Compound & Symmetry & Case & Method & Remark & Calculated bandgap energy [eV] & observed \\
\hline
NaC$_2$O$_2$ & C2/m & - & HSE06 hybrid DFT & - & 3.50 & - \\
SiGeO$_4$ & P2/c & - & HSE06 hybrid DFT & - & 5.50 & - \\
ZnAlAsS & R3m & - & MGGAC & - & 2.49 & - \\
ScTiIr2 & Cmmm & on the lattice of ScHfIr2 & HSE06 hybrid DFT & - & 0.00 & - \\
tetradymite-type Sb$_2$SeTe$_2$ & R$\bar{3}$m & [1$\bar{1}$00]–[0001] shear strain: +6.75% & evGW0@r²SCAN & - & 0.29 & unstrained Sb2SeTe2 (R-3m): band gap 0.34 eV (296 K, optical transmission) \\
rhombohedral potassium niobate & - & uniaxial ε_[11$\bar{2}$0] = +4.5%, ε$_⊥$ = 0 & BLYP & - & 2.50 & - \\
magnesium tetraphosphide & P2$_1$/c & at 5 GPa & M06-HF & - & 4.96 & - \\
In3AlPSb3 & R3m & on the lattice of Ga3AlPSb3 & HSE06 hybrid DFT & doubtful & 0.25 & - \\
Hg$_2$Mn$_2$S$_3$Te & Pm & - & HSEsol & - & 0.56 & - \\
InAl$_2$P$_2$Sb & P3m1 & +1.2% (0001) biaxial strain & DFT (PBEsol) & - & 0.00 & - \\
Y$_2$Zr$_2$Ir$_4$AlGa & C222 & - & HISS & - & 0.00 & - \\
HgZn$_3$S$_4$ & Cm & - & r²SCANh & - & 2.21 & - \\
ferroelectric orthorhombic hafnium oxide & - & -3% (001) biaxial strain & DFT (PBEsol) & - & 4.28 & unstrained HfO2 (phase not stated): band gap 5.5 eV \\
Ca$_2$SSe & P4/mmm & +1.5% biaxial (001) strain at constant perpendicular cell length & r²SCAN0 & - & 4.26 & - \\
Ti$_3$Mo$_3$Ge$_2$Si & P$\bar{6}$2m & uniaxial strain ∥ [0001]: -1% & HSE06 hybrid DFT & - & 0.00 & - \\
Fe$_2$CoIr$_6$ & P$\bar{3}$1m & +3% (0001) biaxial strain & DFT (PBEsol) & - & 0.00 & - \\
In$_2$Ga$_3$P$_4$As & R3m & - & DFT-LDA & - & 0.18 & - \\
Ta$_3$Te$_2$ & I4/mmm & - & LDA (VWN) & - & 0.00 & - \\
HfSn$_2$GeO$_8$ & C2/m & - & DFT-LDA & - & 1.90 & - \\
Y$_2$C$_3$N$_6$ & C2/m & - & PBE0 & - & 4.32 & - \\
LaFe2C2 & I4/mmm & +4.5% biaxial strain in the (001) plane, other dimensions held & DFT (PBEsol) & - & 0.00 & - \\
L12 PtFe$_3$ & Pm$\bar{3}$m & - & vdW-DF-cx & - & 0.00 & - \\
InAl$_4$P$_4$Sb & R3m & - & DFT (PBEsol) & - & 0.25 & - \\
BaAu$_2$SiS$_3$Se & P1 & - & HSEsol & - & 1.71 & - \\